First-principles data

PBEsol run on HfPdGe in P63mc finished: mean atomic volume = 17.0 A^3/atom
GFN1-xTB (tight binding) run on TiSi3C4 in R3m finished: mean atomic volume = 11.3 A^3/atom
r2SCAN run on SnSi7 in Pmm2 finished: mean atomic volume = 21.7 A^3/atom
r2SCAN run on CaAg3Si in I4mm finished: mean atomic volume = 20.5 A^3/atom
SevenNet-l3i5 (machine-learned potential) run on In2Al3P4Sb in R3m finished: mean atomic volume = 24.8 A^3/atom
vdW-DF run on In3GaN2As2 in P3m1 finished: mean atomic volume = 22.5 A^3/atom
PBEsol run on SrCuGa3 in I4mm finished: mean atomic volume = 19.2 A^3/atom
PBEsol run on K2GaBiO4 in P2/m finished: mean atomic volume = 14.7 A^3/atom
r2SCAN run on MgZn4S5 in R-3m finished: mean atomic volume = 16.5 A^3/atom
r2SCAN+SOC run on Pd3Ag in R-3m finished: mean atomic volume = 15.4 A^3/atom
PBEsol+D3(BJ) run on GaAl3As4 in Amm2 finished: mean atomic volume = 22.3 A^3/atom
MACE-MPA-0 (machine-learned potential) run on Ga5Al2SbAs6 in R3m, uniaxially strained by +2% along [11-20] finished: mean atomic volume = 24.6 A^3/atom
PET-OMAD-S (machine-learned potential) run on Cd5ZnSSe5 in R3, (0001) in-plane biaxial strain of -0.5% finished: mean atomic volume = 26.4 A^3/atom
PBEsol run on BaSi2 (barium silicide) in P6/mmm, uniaxially strained by +1% along [11-20] finished: mean atomic volume = 24.2 A^3/atom [experimental value: unstrained BaSi2 (P6/mmm): volume = 26.87 Å³/atom (diffraction)]
HSE06 run on KB3S5 in P1 finished: mean atomic volume = 21.4 A^3/atom
r2SCAN run on ZnAlPSe in R3m finished: mean atomic volume = 21.5 A^3/atom
r2SCAN run on cristobalite-type germanium(IV) oxide in P41212, (100) in-plane biaxial strain of -1% finished: mean atomic volume = 14.5 A^3/atom [experimental value: unstrained GeO2 (P42/mnm): volume = 9.26 Å³/atom (diffraction)]
HSE06 run on hcp Hf in P63/mmc, -0.5% biaxial strain in the (10-10) plane finished: mean atomic volume = 22.6 A^3/atom [experimental value: unstrained Hf (P63/mmc): volume = 22.35 Å³/atom (diffraction)]
PBEsol run on RuNiCuGa in F-43m finished: mean atomic volume = 12.2 A^3/atom
r2SCAN run on CaRh2GaGe in I4mm finished: mean atomic volume = 18.0 A^3/atom
HSE06 run on HgZn3Te3S in Cm finished: mean atomic volume = 28.1 A^3/atom
PET-OMat-S (machine-learned potential) run on CsKCd2Cl4Br2 in I4/mmm finished: mean atomic volume = 31.5 A^3/atom
PET-OMAD-S (machine-learned potential) run on BaCu2InS4 in I-42m finished: mean atomic volume = 21.6 A^3/atom
r2SCAN run on Mg3ZnTe4 in R-3m finished: mean atomic volume = 25.7 A^3/atom
PET-OMat-S (machine-learned potential) run on NaLaYAg in P4mm finished: mean atomic volume = 30.4 A^3/atom
r2SCAN+SOC run on LaLu2Ag in P4mm finished: mean atomic volume = 28.2 A^3/atom
B3LYP run on NaGaGeSe3S in P1 finished: mean atomic volume = 28.9 A^3/atom
HSE06 run on BaYPt2 in P4/mmm finished: mean atomic volume = 24.5 A^3/atom
r2SCAN run on Ni2Ga2Sn in P-3m1 finished: mean atomic volume = 15.2 A^3/atom
SCAN run on TiTaSi in P4/nmm finished: mean atomic volume = 16.3 A^3/atom
LDA run on Hg4SeTe3 in I-42m finished: mean atomic volume = 32.2 A^3/atom
PBEsol run on SrCaO2 in I41/amd, uniaxially strained by -1.5% along [110] finished: mean atomic volume = 15.1 A^3/atom